Simulation summary

We ran r2SCAN on Na2CaCu3O6 (C2/m) and found that its magnetic moment is 0.08 μB/atom. We ran r2SCAN on TiZn (P4/mmm) and found that its magnetic moment is 0.00 μB/atom. We ran PBE+D3 on Li4SrCa5 (R-3m) and found that its magnetic moment is 0.00 μB/atom. When TiCuBe12 (Fm-3c) is calculated with r2SCAN+rVV10, the magnetic moment is 0.00 μB/atom. We ran PBE on TmCo2ScO6 (Pmn2_1) (remark: 4f moments left out) and found that its magnetic moment is 0.00 μB/atom. When Li2RhGa2 (R-3m) is calculated with r2SCAN, the magnetic moment is 0.00 μB/atom. When TaIr2 (Cmcm) is calculated with r2SCAN (remark: the magnetic order is undecided), the magnetic moment is 0.06 μB/atom. We ran r2SCAN+rVV10 on InNbI6 (R-3) and found that its magnetic moment is 0.00 μB/atom. We ran r2SCAN on Pd2PbSb (P-6m2) and found that its magnetic moment is 0.00 μB/atom. Measurements on La2NiMnO6 (cation-ordered double perovskite, P21/c) find a saturation moment per atom of 0.45 μB (powder, 5 K, magnetometry). When La2NiMnO6 (lanthanum nickel manganite) (C2/m) is calculated with r2SCAN+U, the magnetic moment is 0.50 μB/atom. We ran PBE on V2H (divanadium hydride) (C2/m) and found that its magnetic moment is 0.00 μB/atom. We ran PBEsol on LuRuCdH6 (F-43m) and found that its magnetic moment is 0.00 μB/atom.